Calculated properties

TiAl3-type VPt<sub>3</sub> by optB88-vdW (remark: in its own antiferromagnetic order) -> magnetic moment per atom 0.0 Bohr magnetons per atom; vs experiment: saturation moment per atom 0.025 μB (4.2 K, high-field magnetization to 150 kOe)
Hg<sub>3</sub>AsS<sub>4</sub>Br (space group P6<sub>3</sub>mc) by r²SCAN+D3 -> E<sub>form</sub> -0.3 eV atom⁻¹
Ba<sub>4</sub>Ag<sub>3</sub>Ge<sub>20</sub> (space group Pm-3n) by GGA-PBE -> E<sub>form</sub> -0.3 eV atom⁻¹
rutile CrO2 (space group P42/mnm) by AM05 -> cell volume per atom 9 Å³/atom; vs experiment: volume 9.50 Å³/atom (diffraction)
CeNiC2 (space group Amm2) by HSEsol -> aggregate shear modulus 90.9 GPa, effective isotropic Young modulus Y 226 GPa, isotropic transverse contraction ratio 0.244, single-crystal elastic constant C11 185 GPa, single-crystal elastic constant C12 68.0 GPa, single-crystal elastic constant C13 93.3 GPa
strontium dinitrate (Sr(NO<sub>3</sub>)<sub>2</sub>) (space group Pa-3) by r²SCAN (remark: of the electrons alone, at long wavelengths) -> refractive index n 1.57, birefringence δ 0.000; vs experiment: refractive index 1.567 (cubic, at 589 nm)
Ce<sub>3</sub>Pd<sub>3</sub>Bi<sub>4</sub> (space group I-43d) by GGA-PBE -> E<sub>form</sub> -0.8 eV atom⁻¹
barium manganese trioxide (BaMnO<sub>3</sub>) (space group P6<sub>3</sub>mc) by HSE06+D3 -> spin contribution to the Mn magnetic moment 2.52 μ_B; vs experiment: BaMnO3 (hexagonal, P63/mmc): ordered moment 3 μB (for Mn, 1.8 K)
EuCdGeSe<sub>4</sub> (space group Ama2) by vdW-DF3-opt2 -> E<sub>form</sub> -0.9 eV atom⁻¹
dicesium tin hexaiodide double perovskite, structure from r2SCAN with the rVV10 vdW correction by mBJ -> calculated E<sub>gap</sub> 0.7 eV
AlB2-type zirconium boride (space group P6/mmm) by vdW-DF-cx -> a-axis lattice constant 3.165 Å, c-axis length 3.524 Å; vs experiment: a = 3.169, c = 3.532 Å (C32)
BT4 (BaTi<sub>4</sub>O<sub>9</sub>) (space group Pmmn) by r²SCAN+D4 -> static ε<sub>r</sub> 45; vs experiment: static permittivity 37 (microwave substrate)
Ti<sub>2</sub>AlN (space group P6<sub>3</sub>/mmc) by MS2 -> a-axis lattice constant 2.976 Å, c-axis length 13.573 Å; vs experiment: a = 2.989, c = 13.614 Å (211 MAX phase)
chalcopyrite ZnSnP2 (space group I-42d) by LDA -> single-crystal elastic constant C33 118 GPa, single-crystal elastic constant C44 56.6 GPa, single-crystal elastic constant C66 56.7 GPa
molybdenum boron carbide (Mo<sub>2</sub>BC) (space group Cmcm) by r²SCAN+rVV10 -> single-crystal elastic constant C33 596 GPa, single-crystal elastic constant C44 181 GPa, single-crystal elastic constant C66 186 GPa
CdI2-type manganous iodide by r²SCAN+rVV10 (remark: in its own antiferromagnetic order) -> magnetic moment per atom 0.0 Bohr magnetons per atom
EuCdGeS<sub>4</sub> (space group Ama2) by LAK -> E<sub>form</sub> -1.2 eV atom⁻¹
alpha-cuprous thiocyanate by r²SCAN+rVV10 -> energy required to separate the solid into free neutral atoms 4.78 eV atom⁻¹
epsilon-Cu<sub>3</sub>Sn (space group Cmcm) by GGA-PBEsol -> E<sub>form</sub> 0.0 eV atom⁻¹; vs experiment: Cu3Sn (orthorhombic Cu3Ti type, Pmmn): formation enthalpy -32.8 kJ/mol
cerium tritelluride (CeTe<sub>3</sub>) (space group Cmcm) by PBE+D3 -> cell volume per atom 30 Å³/atom; vs experiment: CeTe3 (Ama2): volume 31.13 Å³/atom (diffraction)
zinc-blende CdS (space group F-43m) by LAK -> calculated E<sub>gap</sub> 1.8 eV; vs experiment: band gap 2.42 eV (sphalerite, 298 K)
Ba<sub>6</sub>Al<sub>4</sub>(B<sub>6</sub>O<sub>13</sub>)(B<sub>6</sub>O<sub>14</sub>)(BO<sub>3</sub>)<sub>2</sub> (space group P-1) by rev-vdW-DF2 -> E<sub>form</sub> -2.9 eV atom⁻¹
Cs<sub>3</sub>Bi<sub>2</sub>I<sub>6</sub>Cl<sub>3</sub> (space group P-3m1) by r²SCAN -> energy required to separate the solid into free neutral atoms 2.58 eV atom⁻¹
α-trimagnesium diantimonide by optB88-vdW -> a-axis lattice constant 4.581 Å, c-axis length 7.264 Å; vs experiment: a = 4.573, c = 7.229 Å (trigonal A-type La2O3 structure, 298 K)